First-principles data

formula; symmetry; case; method; remark; result; measured
Au3 Ga1 La2; Pmm2; at the lattice parameters of Sr2Au3Ga; DFT (PBEsol); -; DOS within ~0.2 eV of EF 0.690 states/eV per atom; -
Ni3 Si2 Zr1; P6/mmm; -; PET-OMat-S (machine-learned potential); -; K0 182 GPa; -
1T-palladium diselenide; -; +1% axial strain in the [0001] direction; MACE-MPA-0 (machine-learned potential); without LO-TO splitting; top zone-centre optical mode 192 1/cm; unstrained PdSe2 (orthorhombic puckered pentagonal layered, Pbca): highest zone-centre phonon 271.5 cm⁻¹ (300 K, Raman)
Cl3 I1 Pt1; C2/m; -1.2% (001) biaxial strain; PET-MAD-S 1.6+D3(BJ) (machine-learned potential); -; atomic volume 24.6 Å³/atom; -
Cu1 Ge3 Ni1 O8; Cm; -; LDA+U+SOC; -; theoretical energy gap 1.56 eV; -
HfTiCSi; Pmn21; -; PET-MAD-S 1.6 (machine-learned potential); doubtful: it relaxed to a cell whose proportions differ from the given one's by over 8%; K0 128 GPa; -
Al2 As3 Ga2 Sb1; Fmm2; -; PET-MAD-S 1.6 (machine-learned potential); -; formation energy per atom -0.44 eV per atom; -
Li1 Pt1 Sc1 Sn1; F-43m; -; MS2; -; atomic volume 16.8 Å³/atom; -
Bi3 Ga1 Zr2; P-4m2; -; PET-OMat-S (machine-learned potential); -; K0 73 GPa; -
L12 HfPt3; Pm-3m; -; r2SCAN meta-GGA; -; "a 4.007 Å; volumetric mass density 19.71 g cm⁻³; average nearest-neighbor distance 2.833 Å; mean interatomic distance between hafnium and its 12 nearest neighbouring atoms 2.833 Å"; -
Cu2 Ge1 Se3 Te1 Zn1; P1; -; r2SCAN meta-GGA; -; atomic volume 23.1 Å³/atom; -
C4 Hf1 Ta3; Cmmm; -; HSE06 hybrid DFT; -; theoretical energy gap 0.00 eV; -
La6Zn4AlGa; I4/mmm; -; SCAN+rVV10; -; DOS within ~0.4 eV of EF 0.860 states/eV per atom; -
Hf2Nb3Mo; Cmmm; -; DFT-LDA; doubtful: it includes the strain energy of another functional's geometry; energy relative to the composition-weighted average of Hf5Mo and Nb5Mo in their Cmmm forms 44.10 meV atom⁻¹; -
hexagonal perovskite cesium vanadium trichloride; -; -; MACE-MPA-0 (machine-learned potential); "not the ground state; without LO-TO splitting"; top zone-centre optical mode 252 1/cm; -
C1 Pb3; P3m1; -; DFT-LDA; doubtful: it includes the strain energy of another functional's geometry; formation energy per atom 0.82 eV per atom; -
Ba1 Cd1 Ru2; R-3m; -; rMS-RPBEl; -; atomic volume 26.5 Å³/atom; -
YScInN3; I4mm; -0.8% biaxial strain in the (001) plane; r2SCAN meta-GGA; -; relative change in the (001) interplanar spacing 0.721 %; -
SrMo2Si2C; P4/mmm; -; PBEsol+DMFT; -; "largest paramagnetic-state d-shell local moment at long times 0.167 μ_B; max. instantaneous d moment 1.724 μ_B; quasi-particle mass in units of the bare band mass 1.148"; -
MoPt2-type VNi2; -; -1.6% (001) biaxial strain; PET-OMAD-S (machine-learned potential); without LO-TO splitting; top zone-centre optical mode 292 1/cm; -
ordered Mg0.5Zn0.5Se; P-4m2; SL with (m, n) = (1, 1); PET-OMAD-S (machine-learned potential); -; atomic volume 24.2 Å³/atom; -
Cd2STe; P-4m2; +2.4% uniaxial strain along [100]; B3LYP; -; theoretical energy gap 1.54 eV; -
Fe1 Rb1 Se2; C2/c; -; PBEsol+SOC; -; net spin moment 0.00 Bohr magnetons per atom; -
As1 Ga1 In5 P5; P3m1; (11-20)-plane biaxial strain: +2%, cell clamped out of plane; DFT (PBEsol); -; wavenumber of the lowest-lying optical phonon at the Brillouin zone centre (negative if imaginary) 32.81 1/cm; -